First-principles data

formula  symmetry  theory  result  measured
hexagonal intermetallic Sc<sub>3</sub>IrPt<sub>2</sub>Sn<sub>3</sub>  P-62m  r2SCAN  volume per atom 19.3 Å3/atom  -
orthorhombic FeAl<sub>2</sub>B<sub>2</sub> (iron aluminum boride)  Fmmm  r2SCAN  ΔE<sub>f</sub> 0.19 eV per atom  -
tetragonal V<sub>2</sub>MoB<sub>2</sub> (vanadium molybdenum boride)  P4/mbm  r2SCAN  density ρ 7.04 g/cm³; decomposition energy (negative if stable) 58 meV atom⁻¹; E<sub>coh</sub> 6.15 eV per atom; total density of states (TDOS) at E<sub>F</sub> 0.36 per eV per atom  -
bazirite (barium zirconium silicate)  -  r2SCAN  ΔE<sub>f</sub> -3.29 eV per atom  -
orthorhombic CsMnFeSe<sub>3</sub> (cesium manganese iron selenide)  C222<sub>1</sub>  HSE06  calculated direct band gap 1.85 eV  -
tetragonal Sr<sub>2</sub>MnRuO<sub>6</sub> (strontium manganese ruthenium oxide)  P4/mcc  r2SCAN  density ρ 6.08 g/cm³; decomposition energy (negative if stable) 23 meV atom⁻¹; E<sub>coh</sub> 5.33 eV per atom; total density of states (TDOS) at E<sub>F</sub> 0.31 per eV per atom  -
orthorhombic ZrI<sub>2</sub>Br  Amm2  HSE06  ΔE<sub>f</sub> -1.30 eV per atom  -
monoclinic trisodium borate (Na<sub>3</sub>BO<sub>3</sub>)  P2<sub>1</sub>/m  r2SCAN  volume per atom 12.8 Å3/atom  Na3BO3 (P21/c): volume 12.18 Å³/atom (diffraction)